Computed values

BaHfSb₂ in C2/m was studied in r2SCAN, where its atomic volume equals 32 Å³ per atom.
InAl₃Sb₄ in P4̄3m (at a pressure of 1 GPa) was studied in mBEEF, where its atomic volume equals 30 Å³ per atom.
Within WC, CdZn2SSe2 in Imm2 is found to have an atomic volume of 23 Å³ per atom.
Within MACE-MPA-0 (machine-learned potential), CoGeN₂ in P6₃/mmc (remark: doubtful: it relaxed to a cell whose proportions differ from the given one's by over 8%) is found to have an atomic volume of 10 Å³ per atom.
InFeF₆ in P1̄ was studied in r2SCAN+rVV10, where its atomic volume equals 13 Å³ per atom.
Within AM05, GaSbO₄ (gallium antimonate) in P2₁/c is found to have an atomic volume of 11 Å³ per atom.
Zr₂AuP in Amm2 was studied in PET-OMat-S (machine-learned potential), where its atomic volume equals 19 Å³ per atom.
Within r2SCAN, K2ZnGeCl6 in R3 (+3% biaxial strain in the (10-10) plane) is found to have an atomic volume of 33 Å³ per atom.
Within r2SCAN, Pb3MgSe2Te2 in R3m (+1% biaxial strain in the (10-10) plane) is found to have an atomic volume of 30 Å³ per atom.
ZrS₃ (zirconium trisulfide) in P2₁/m (uniaxial strain ∥ [010]: -1.5%) was studied in GFN1-xTB (tight binding) (remark: doubtful: it relaxed to a cell whose proportions differ from the given one's by over 8%), where its atomic volume equals 19 Å³ per atom.
Within HSE06, CsYIn₂BrCl₅ in P1 is found to have an atomic volume of 38 Å³ per atom.
Nb2Co3Pd in C2 was studied in PET-OMat-S (machine-learned potential), where its atomic volume equals 14 Å³ per atom.
Ca₃Si₅ in P6̄2m was studied in LDA, where its atomic volume equals 21 Å³ per atom.
Within HSE06, Sn₃Pb₅ in P4̄3m is found to have an atomic volume of 39 Å³ per atom.
Within MACE-MPA-0 (machine-learned potential), Mg₂In₃GaO₈ in R3̄m ((112̄0) in-plane biaxial strain of -3.6%) is found to have an atomic volume of 12 Å³ per atom.
RbNaMg₂As₂ in P4mm was studied in PBEsol, where its atomic volume equals 26 Å³ per atom.
Within r2SCAN+D3(BJ), NaScBi₂O₆ in R3 ((0001) in-plane biaxial strain of +3%) is found to have an atomic volume of 14 Å³ per atom.
Sb₂S₂Te in R3̄m was studied in rev-vdW-DF2, where its atomic volume equals 27 Å³ per atom.
TiW₅Si₄ in P4/mmm was studied in HSEsol, where its atomic volume equals 14 Å³ per atom.
oP10-chromium tetraboride was studied in PBEsol, where its atomic volume equals 7 Å³ per atom. As measured, CrB4 (Immm) has a volume of 7.45 Å³/atom (diffraction).
Within PET-OMat-S (machine-learned potential), Ti6Al2N in P-3m1 is found to have an atomic volume of 15 Å³ per atom.
InSb₂AlP₃As in Amm2 was studied in PBEsol, where its atomic volume equals 24 Å³ per atom.
Within HSE06+D3(BJ), WSSe in R3m is found to have an atomic volume of 18 Å³ per atom.
CaCd₃O₄ in Cmmm was studied in MACE-MPA-0 (machine-learned potential), where its atomic volume equals 14 Å³ per atom.